Task: estimate the HSE06 result for the (010) Mg$_3$Zn$_3$S$_5$Se surface (space group Cm) (11.8-Å-thick slab).
Answer: electron affinity 3.04 eV

Q: What does HSE06 give for the (010) Ag$_2$SiTe$_3$ surface (space group Imm2) (6.5-Å-thick slab)?
A: The electron affinity is 4.68 eV.

Q: What does mBEEF give for the (010) Ga$_3$NP$_2$ surface (space group Imm2) (10.9-Å-thick slab)?
A: The electron affinity is 4.89 eV.

Q: What does PBEsol give for the (100) ordered Sn$_{0.5}$Ge$_{0.25}$Si$_{0.25}$O$_2$ surface (space group Imm2) (9.7-Å-thick slab)?
A: The electron affinity is 6.01 eV.

Task: estimate the optB86b-vdW result for the (110) MgY$_2$Te$_4$ surface (space group C2/m) (12.2-Å-thick slab).
Answer: electron affinity 4.02 eV

Q: What does LDA give for the (001) La$_2$GaN$_3$ surface (space group C2/c) (5.9-Å-thick slab)?
A: The electron affinity is 2.73 eV.

Task: estimate the PBEsol result for the (100) Zn$_2$VO$_4$ surface (space group C2/m) (5.1-Å-thick slab).
Answer: electron affinity 4.02 eV

As measured, SrTe (Fm-3m) has an electron affinity of 2.4 eV (temperature dependence of conductivity and thermionic emission).
Q: What does optPBE-vdW give for the (10$\bar{1}$0) surface of strontium telluride (SrTe) (space group P6$_3$/mmc) (11.9-Å-thick slab)?
A: The electron affinity is 3.43 eV.

Task: estimate the optPBE-vdW result for the (11$\bar{2}$0) ordered CdS$_{0.6}$Te$_{0.4}$ surface (space group R3m) (4.3-Å-thick slab).
Answer: electron affinity 3.90 eV

Task: estimate the HSE06 result for the (010) SrSbO$_2$Cl surface (space group P2$_1$/m) (4.2-Å-thick slab).
Answer: electron affinity 2.71 eV

Q: What does HSE06 give for the (001) surface of InGa2AlO6 (space group C2/c) (10.4 Å film)?
A: The electron affinity is 4.45 eV.

Q: What does MGGAC give for the (11$\bar{2}$0) BaTlAs surface (space group P3m1) (6.9-Å-thick slab)?
A: The electron affinity is 2.48 eV.